[PBE] rock-salt HfC: volume = 12 Å³ per atom
[PET-OMat-S (machine-learned potential)] monoclinic PdFeMn (Cm, #8) (remark: doubtful): volume = 14 Å³ per atom
[PBE+U] Cs2CuSbF6 (P4/mmm): volume = 21 Å³ per atom
[MEAM (force field)] B2 MnNi: volume = 12 Å³ per atom [lab value: volume = 13.23 Å³/atom (diffraction)]